Calculated properties

Compound & Space group & Method & ΔH$_{f}$ [eV atom⁻¹] & measured \\
\hline
Al$_{3}$MoZrSc & R$\bar{3}$m & PBEsol & -0.42 & - \\
ScSeCl & Pmmn & r²SCAN+D4 & -2.20 & - \\
Ir$_{6}$GeP$_{2}$ & Immm & r2SCAN & -0.34 & - \\
Co$_{6}$MgP$_{4}$ & P$\bar{6}$m2 & r2SCAN & -0.54 & - \\
titanium(III) oxyfluoride (TiOF) & P4/mmm & r2SCAN & -3.37 & - \\
SnCd$_{4}$RbAs$_{2}$ & R$\bar{3}$m & PBEsol & -0.15 & - \\
LiMgIn2 & Pmm2 & r2SCAN & -0.24 & - \\
Pb$_{3}$TlRb$_{2}$F$_{9}$ & P3c1 & r2SCAN & -2.55 & - \\
cadmium iodate (Cd(IO$_{3}$)$_{2}$) & P2$_{1}$ & r2SCAN & -0.58 & - \\
SnCdK$_{2}$O$_{4}$ & C2 & r2SCAN & -1.61 & - \\
BaCsSb & P$\bar{6}$m2 & r²SCAN+rVV10 & -0.71 & - \\
Ba$_{2}$SbI & R$\bar{3}$m & r²SCAN+rVV10 & -1.67 & - \\
NbLaBa$_{2}$O$_{6}$ & P2$_{1}$/c & r2SCAN & -3.30 & - \\
cesium tribromide (CsBr$_{3}$) & R$\bar{3}$m & r2SCAN & -1.09 & CsBr3 (Pnma): formation enthalpy = -432.6 kJ/mol, or -1.121 eV/atom (298.15 K, National Bureau of Standards evaluation of measurements) \\
La2ThS4 & I-42d & r2SCAN & -2.31 & - \\
vulcanite copper monotelluride & Pmmn & r2SCAN & -0.08 & formation enthalpy = -23.6 kJ/mol (powder, 298 K, emf) \\
Tl$_{3}$Y$_{2}$O$_{2}$ & P4/mmm & r²SCAN+rVV10 & -1.94 & - \\
Bi$_{4}$AgPd & P4/mmm & PBE & -0.05 & - \\
LiAlF4 & C2/c & r²SCAN+rVV10 & -3.66 & - \\
MgCa$_{2}$AsI$_{3}$ & P3m1 & HSE06+D3 & -1.47 & - \\
Th2PbSb & R-3m & r²SCAN+rVV10 & -0.78 & - \\
cesium platinide (Cs$_{2}$Pt) & P4/nmm & r²SCAN+rVV10 & -0.07 & - \\
Sr2Hf(CN2)4 & Pmna & r2SCAN & -0.82 & - \\
In$_{2}$DyLiF$_{6}$ & R3m & r2SCAN & -3.05 & - \\